Calculations on a (010) slab of monoclinic bismuth tantalate (BiTaO4) in Cm (film 7.9 angstroms in thickness) with HISS yield a calculated lowest direct band-gap energy E_dir of 5.065 eV. In the lab, bulk BiTaO4 (P-1) shows a band gap of 2.77 eV (powder, UV-visible diffuse reflectance).

Calculations on a neutral Sn vacancy (next to 4 S and 2 Te) in HfSnS2Te2 in Cm (36-atom cell) with r2SCAN+SOC (remark: doubtful: the average over energy may be far from the value at the Fermi level itself, and can even change the other way) yield an average DOS within approximately ±0.4 eV of the Fermi level of 0.127 states/eV per atom.

With optB88-vdW, we obtain for HfTiInN in P-3m1 (remark: doubtful: it includes the strain energy of another functional's geometry) a formation energy per atom of -1.17 eV/atom.

With DFT-HSE06, we obtain for a 2D sheet of trigonal SnGeSe3 in P-31m (2 monolayers) a calculated band gap of 0.00 eV.

Calculations on monoclinic AlGaSb2O8 in Cm with optB88-vdW yield an effective mass of electrons of 0.24 m0.

Calculations on the (0001) surface of Nb2W3Mo4 in P-3m1 (16.6 Å film) with DFT-r2SCAN yield a surface energy of 3.52 J/m^2.

With SOGGA, we obtain for the tetragonal Sc4GeS3 (100) surface in I4/mmm (film 13.1 angstroms in thickness) a workfunction of 3.25 eV.

With PET-OMAD-S (machine-learned potential), we obtain for the (11-20) surface of Ti4GaC2S in P-6m2 (7.8 Å film) a surface energy of 2.46 J/m^2.

Calculations on orthorhombic CaMgAuIn in Cmc2_1 with DFT-PBEsol yield a lowest q = 0 optical phonon frequency ν_opt (minus sign if imaginary) of 61.80 cm^-1.

With MS-B86bl, we obtain for orthorhombic HfTiNiSi2 in Pmc2_1 an average DOS within approximately ±0.4 eV of the Fermi level of 0.475 states/eV per atom and a ΔH_mix relative to Ti2NiSi2 (P4/mbm) and Hf2NiSi2 (P4/mbm) of 3.895 meV/atom.

With vdW-DF3-opt2, we obtain for trigonal NaIrS2 in P-3m1 a single-crystal elastic constant C13 of 41.27 GPa, a single-crystal elastic constant C33 of 97.12 GPa, a single-crystal elastic constant C44 of 30.24 GPa, a Poisson's ratio (Voigt–Reuss–Hill average) of 0.273, a polycrystalline longitudinal sound velocity of 4.542 km/s and a vt (polycrystal) of 2.539 km/s.

With optB88-vdW, we obtain for the hexagonal Ti2PtAgAl2 (11-20) surface in P-6m2 (film 4.4 angstroms in thickness) a calculated band gap of 0.00 eV.